Si2CO6 (space group C2, #5), pressure: 10 GPa
functional: PBEsol
cell parameter a: 7.298 Å
unit cell dimension b: 4.641 Å
lattice constant c: 4.970 Å
ρ: 3.239 g/cm^3
mean NN distance: 1.477 Å
smallest first-neighbour distance of oxygen: 1.376 Å

NiCuAl2 (space group P4/mmm, #123), +1.2% (001) biaxial strain
functional: PW91
density of states within about 0.2 eV of the Fermi energy: 0.254 states/eV per atom
average band velocity magnitude at E_F: 8.685 10⁵ m/s
E_strained − E_unstrained: 1.805 meV atom⁻¹
mean in-plane stress σ_∥ (positive = tensile): 1.607 GPa

Li2CaI4 (space group P-42m, #111)
functional: PET-OMAD-S (machine-learned potential)
bulk modulus: 10 GPa

Cs4AgInH8 (space group Cmmm, #65)
functional: r2SCAN+rVV10
remark: doubtful
density of states within about 0.4 eV of the Fermi energy: 0.359 states/eV per atom

TiNbCN (space group R3m, #160)
functional: PBEsol
cell volume per atom: 10.2 Å³/atom

SbGaSe2Te (space group P3m1, #156)
functional: r²SCAN
density of states within about 0.4 eV of the Fermi energy: 0.214 states/eV per atom

L12 TiPt3 (space group Pm-3m, #221), +2.4% (001) biaxial strain, out-of-plane dimension fixed
functional: PBEsol
density of states within about 0.2 eV of the Fermi energy: 0.446 states/eV per atom
average band velocity magnitude at E_F: 2.488 10⁵ m/s
E_strained − E_unstrained: 28.66 meV atom⁻¹
mean in-plane stress σ_∥ (positive = tensile): 12.39 GPa

InAl4BN6 (space group Cm), at 3 GPa
functional: HSE06@PBE
theoretical minimum direct energy gap: 3.560 eV

MoSeTe, two-dimensional (2D) nanosheet, +0.75% in-plane uniaxial strain perpendicular to the shortest lattice vector
functional: PBE
mean NN distance: 2.614 Å
distance between the outermost atomic planes: 3.476 Å
smallest first-neighbour distance of molybdenum: 2.560 Å
largest Mo–ligand distance in the first coordination shell: 2.729 Å
in-plane lateral strain: -0.165 %

HfSi2C2Sn (space group Imm2, #44), keeping the GeSi2C2Sn lattice
functional: r2SCAN+rVV10
density of states within about 0.2 eV of the Fermi energy: 0.206 states/eV per atom

Ge2Sc2Te5 (space group P-3m1)
functional: LDA
directional harmonic mean hole mass ⟨1/m_h*⟩⁻¹: 0.810 m0
modulus of rigidity (Hill average): 24.94 GPa
Young's modulus (Voigt–Reuss–Hill average): 62.08 GPa
elastic tensor component C11: 88.79 GPa
elastic tensor component C12: 21.98 GPa

WS3 (space group Pm-3m, #221), +4.5% (001) biaxial strain, out-of-plane dimension fixed
functional: PBEsol
theoretical band gap E_g: 0.00 eV

SnSi3O8 (space group Cmmm, #65)
functional: SevenNet-0+D3(BJ) (machine-learned potential)
cell volume per atom: 8.9 Å³/atom

Sn3Ge3Se3TeS2 (space group Amm2), at 1.5 GPa
functional: PBEsol
cell parameter a: 5.737 Å
unit cell dimension b: 5.719 Å
lattice constant c: 17.09 Å
ρ: 5.939 g/cm^3
mean NN distance: 2.734 Å
smallest first-neighbour distance of tin: 2.663 Å

TaTi3Si3Ge (space group Pm, #6), +2.4% shear, axes [100] and [010]
functional: MS2
density of states within about 0.2 eV of the Fermi energy: 0.551 states/eV per atom

VO2 (space group Pmc21, #26), +3% (001) biaxial strain
functional: PET-OMat-S (machine-learned potential)
remark: not the ground state
E_strained − E_unstrained: 16.52 meV atom⁻¹
mean in-plane stress σ_∥ (positive = tensile): 7.812 GPa

ZnTiBi2 (space group P3m1, #156)
functional: PET-OMAD-S (machine-learned potential)
cell volume per atom: 27.3 Å³/atom

corundum-type V2O3 (space group R-3c, #167)
functional: PBE
ρ: 5.029 g/cm^3
mean NN distance: 1.974 Å
cell parameter a: 4.917 Å
lattice constant c: 14.18 Å
average V-site bond length (6 nearest neighbors): 2.012 Å
experiment: density 4.87 g/cm³ (293 K), a = 4.99, c = 13.98 Å (karelianite)

Ga2S2Se (space group P-3m1, #164)
functional: PBE+D3(BJ)
ρ: 4.173 g/cm^3
mean NN distance: 2.318 Å
cell parameter a: 3.680 Å
lattice constant c: 9.585 Å
average Ga-site bond length (4 nearest neighbors): 2.338 Å

zircon-type ScPO4
functional: r²SCAN
remark: doubtful: it includes the strain energy of another functional's geometry
E_form: -3.21 eV atom⁻¹

Mg3CdNi2Te6 (space group Pm, #6)
functional: SevenNet-l3i5 (machine-learned potential)
remark: without LO-TO splitting
highest Γ-point phonon frequency: 269 cm-1

HfVTi2O8 (space group Cmm2, #35)
functional: PBE
magnetization M: 0.08 μB/atom

Cd2MgSeTe2 (space group P3m1), +2% biaxial strain in the (0001) plane
functional: PBE0@PBE
theoretical minimum direct energy gap: 1.854 eV

tetragonal Cu2HgI4, -1.2% (100) biaxial strain
functional: LDA
cell volume per atom: 29.0 Å³/atom
experiment: unstrained Cu2HgI4 (I-42m): volume 32.45 Å³/atom (diffraction)

Li3Fe3PtO8 (space group R-3m)
functional: LDA+U
remark: not the ground state
max. atomic spin moment m_s: 4.159 μB

Heusler Co2MnSb (space group Fm-3m, #225)
functional: rSCAN
magnetization M: 1.50 μB/atom

MgZn2O3 (space group P63mc, #186), pressure: 6 GPa
functional: PBEsol
average electron effective mass: 0.22 m0

WC (space group P63mc, #186), +1% (0001) biaxial strain
functional: r²SCAN
remark: doubtful
density of states within about 0.2 eV of the Fermi energy: 0.385 states/eV per atom

CdNiS2 (space group Fd-3m)
functional: r²SCAN
cell volume per atom: 16.5 Å³/atom

SnHgSeTe (space group Pmm2, #25)
functional: r²SCAN
density of states within about 0.2 eV of the Fermi energy: 0.185 states/eV per atom
average band velocity magnitude at E_F: 7.174 10⁵ m/s

LuZn3PAs2 (space group P-6m2, #187), ε_[0001] = -1%, uniaxial
functional: PBEsol+U
cell volume per atom: 24.0 Å³/atom

Rb2ScAgBr6 (space group Fm-3m, #225), +4.5% (111) biaxial strain
functional: rSCAN
theoretical band gap E_g: 3.17 eV